Computed values

At the r²SCAN, at 300 K with vibrations level, Ti<sub>2</sub>Sc<sub>2</sub>N<sub>3</sub> in C2/m, No. 12 shows a volume at 300 K with vibrations by r2SCAN of 12.11 Å³ per atom. According to r²SCAN, at 300 K with vibrations, HfGeO<sub>4</sub> in I4<sub>1</sub>/a, No. 88 has a volume at 300 K with vibrations by r2SCAN of 10.42 Å³ per atom. Experiment gives it a volume of 10.34 Å³/atom (diffraction). At the r²SCAN, at 300 K with vibrations level, SrTe<sub>3</sub>O<sub>8</sub> in C2/c, No. 15 shows a volume at 300 K with vibrations by r2SCAN of 14.69 Å³ per atom. In experiments on SrTe3O8 (P42/m), the volume is 13.15 Å³/atom (295 K, diffraction). According to r²SCAN, at 300 K with vibrations, Hf2ZrSi2 in P4/mbm has a volume at 300 K with vibrations by r2SCAN of 18.34 Å³ per atom. According to r²SCAN, at 300 K with vibrations, CaO<sub>3</sub> in Aea2, No. 41 has a volume at 300 K with vibrations by r2SCAN of 12.26 Å³ per atom. According to r²SCAN, at 300 K with vibrations, Zn<sub>4</sub>YCa<sub>3</sub> in P4/mmm, No. 123 has a volume at 300 K with vibrations by r2SCAN of 24.33 Å³ per atom. According to r²SCAN, at 300 K with vibrations, Sc<sub>5</sub>O<sub>7</sub> in C2/m, No. 12 has a volume at 300 K with vibrations by r2SCAN of 11.06 Å³ per atom. At the r²SCAN+rVV10, at 300 K with vibrations level, CdDyCsTe<sub>3</sub> in Cmcm, No. 63 shows a volume at 300 K with vibrations by r2SCAN of 37.48 Å³ per atom. At the r²SCAN, at 300 K with vibrations level, TiO<sub>2</sub>-II shows a volume at 300 K with vibrations by r2SCAN of 10.32 Å³ per atom. In experiments on TiO2 (P42/mnm), the volume is 10.38 Å³/atom (diffraction). According to r²SCAN, at 300 K with vibrations, Ti<sub>3</sub>GaN<sub>2</sub> in P6<sub>3</sub>/mmc, No. 194 has a volume at 300 K with vibrations by r2SCAN of 11.88 Å³ per atom. According to r²SCAN+rVV10, at 300 K with vibrations, Li3YBi2 in P-3m1 has a volume at 300 K with vibrations by r2SCAN of 22.89 Å³ per atom. At the r²SCAN, at 300 K with vibrations level, Ga<sub>3</sub>Fe<sub>5</sub>Ge<sub>2</sub> in Cmcm, No. 63 shows a volume at 300 K with vibrations by r2SCAN of 13.97 Å³ per atom. According to r²SCAN, at 300 K with vibrations, double perovskite ReBa<sub>2</sub>LiO<sub>6</sub> has a volume at 300 K with vibrations by r2SCAN of 13.68 Å³ per atom. At the r²SCAN, at 300 K with vibrations level, BaLaCuO2(BO3) in P4bm shows a volume at 300 K with vibrations by r2SCAN of 13.16 Å³ per atom. When it is measured, the volume is 12.96 Å³/atom (diffraction). At the r²SCAN, at 300 K with vibrations level, Mg2ZrO4 in C2/m shows a volume at 300 K with vibrations by r2SCAN of 13.05 Å³ per atom. At the r²SCAN+rVV10, at 300 K with vibrations level, pyrochlore La2Hf2O7 in Fd-3m shows a volume at 300 K with vibrations by r2SCAN of 14.24 Å³ per atom. According to r²SCAN, at 300 K with vibrations, Ni<sub>2</sub>GeO<sub>4</sub> in Fd-3m, No. 227 has a volume at 300 K with vibrations by r2SCAN of 10.03 Å³ per atom. At the r²SCAN, at 300 K with vibrations level, MgSc<sub>2</sub>N in Pmmn, No. 59 shows a volume at 300 K with vibrations by r2SCAN of 17.66 Å³ per atom. According to r²SCAN, at 300 K with vibrations, Os<sub>2</sub>LuSi<sub>2</sub> in I4/mmm, No. 139 has a volume at 300 K with vibrations by r2SCAN of 16.40 Å³ per atom. At the r²SCAN, at 300 K with vibrations level, V<sub>2</sub>P in Pnma, No. 62 shows a volume at 300 K with vibrations by r2SCAN of 12.67 Å³ per atom. At the r²SCAN, at 300 K with vibrations level, La2Ga2Si3 in C2/m shows a volume at 300 K with vibrations by r2SCAN of 23.17 Å³ per atom. At the r²SCAN+rVV10, at 300 K with vibrations level, Tb4Bi3 in I-43d shows a volume at 300 K with vibrations by r2SCAN of 29.56 Å³ per atom. According to r²SCAN, at 300 K with vibrations, hexagonal Ta<sub>2</sub>N in P-31m, No. 162 has a volume at 300 K with vibrations by r2SCAN of 13.37 Å³ per atom. At the r²SCAN, at 300 K with vibrations level, VMn<sub>2</sub>O<sub>5</sub> in Pnma, No. 62 shows a volume at 300 K with vibrations by r2SCAN of 12.17 Å³ per atom. At the r²SCAN, at 300 K with vibrations level, CaF2-type NiSi<sub>2</sub> shows a volume at 300 K with vibrations by r2SCAN of 13.17 Å³ per atom. In experiments on NiSi2 (Fm-3m), the volume is 13.17 Å³/atom (diffraction). At the r²SCAN+rVV10, at 300 K with vibrations level, GaZnAsS in R3m, No. 160 shows a volume at 300 K with vibrations by r2SCAN of 21.20 Å³ per atom. At the r²SCAN, at 300 K with vibrations level, Al<sub>2</sub>Ni<sub>6</sub>Zr<sub>3</sub> in Im-3m, No. 229 shows a volume at 300 K with vibrations by r2SCAN of 14.32 Å³ per atom. According to r²SCAN, at 300 K with vibrations, ZrSiO4 in I41/amd has a volume at 300 K with vibrations by r2SCAN of 11.02 Å³ per atom. When ZrSiO4 (I41/amd) is measured, the volume is 10.97 Å³/atom (diffraction). At the r²SCAN+rVV10, at 300 K with vibrations level, Zn<sub>2</sub>PN<sub>3</sub> in Cmc2<sub>1</sub>, No. 36 shows a volume at 300 K with vibrations by r2SCAN of 10.47 Å³ per atom. According to r²SCAN, at 300 K with vibrations, chalcopyrite AlCuS<sub>2</sub> has a volume at 300 K with vibrations by r2SCAN of 18.55 Å³ per atom. In experiments on it, the volume is 18.57 Å³/atom (diffraction). According to r²SCAN, at 300 K with vibrations, Nb<sub>10</sub>C<sub>7</sub> in C2/m, No. 12 has a volume at 300 K with vibrations by r2SCAN of 13.11 Å³ per atom. At the r²SCAN, at 300 K with vibrations level, Rh<sub>4</sub>Ni<sub>2</sub>Hf<sub>2</sub>B in I4/mmm, No. 139 shows a volume at 300 K with vibrations by r2SCAN of 13.57 Å³ per atom.